Calculations on Mg2ZnI6 (space group C2/m) with r2SCAN+D4 yield an electron effective mass of 0.89 m_e.

With hybrid DFT (HSE06), we obtain for zirconium(IV) sulfide (space group Pbca) a calculated lowest direct bandgap of 1.853 eV.

Calculations on L12 FePt3 (space group Pm-3m) (-1.5% uniaxial strain parallel to [110]) with DFT (r2SCAN) (remark: not the ground state) yield a magnetization M of 1.18 μ_B/atom. Experimentally, unstrained FePt3 (disordered, Fm-3m) has a saturation moment per atom of 1 μB (disordered by plastic deformation, 24.9 at.% Fe).

With HSE12s, we obtain for V4WRu (space group P4/mmm) an electronic DOS in a window of about ±0.2 eV centered on the Fermi energy of 0.537 states/eV per atom.

Calculations on rock-salt SnTe (space group Fm-3m) (+3% uniaxial strain along [110]) with DFT-PBEsol yield a mass per unit volume of 6.558 g/cm³, a mean distance to the closest neighbouring atom of 3.135 angstrom, a distance from tin to the closest atom in its first coordination shell of 3.135 angstrom, a first-shell Sn bond distance (max.) of 3.156 angstrom and an average transverse strain of -0.893 %. In experiments on unstrained SnTe (cubic, Fm-3m), the density is 6.45 g/cm³.

With DFT (LDA), we obtain for 1T-tin(IV) selenide (space group P-3m1) a calculated electronic band gap of 0.49 eV. In the lab, it shows a band gap of 1.31 eV (indirect absorption edge at 5-300 K).

With SevenNet-l3i5 (machine-learned potential), we obtain for NaMgAgF6 (space group P312) (constrained to the NaMgCuF6 lattice) (remark: without LO-TO splitting) a highest optical phonon frequency at Γ of 472 cm^-1.

Calculations on TeSnO4 (space group P213) with hybrid DFT (HSE06) yield a volume per atom of 18.3 Å3/atom.

Calculations on KLi6BiO6 (space group R-3m) with hybrid DFT (HSE06) yield a calculated electronic band gap of 3.20 eV.

Calculations on Ga2Al3P2Sb3 (space group R3m) with DFT-PBEsol (remark: without LO-TO splitting) yield a highest optical phonon frequency at Γ of 374 cm^-1.

With PET-OMAD-S+D3(BJ) (machine-learned potential), we obtain for CdHgZn2S4 (space group P3m1) a volume per atom of 21.4 Å3/atom.

With DFT-PBEsol, we obtain for MoSi5C6 (space group P3m1) a bulk modulus B of 224 GPa.

With WC, we obtain for Co3InAl2 (space group P4/mmm) an electronic DOS in a window of about ±0.2 eV centered on the Fermi energy of 0.497 states/eV per atom.

With DFT-PBEsol, we obtain for Sr2HgO3 (space group R-3m) a static dielectric constant of 10.8.

With hybrid DFT (HSE06), we obtain for RbInO2 (space group R-3m) a calculated lowest direct bandgap of 3.815 eV.

With PET-OMat-S+D3(BJ) (machine-learned potential), we obtain for K2AgSb (space group Cmcm) a ΔE_f of -0.38 eV per atom.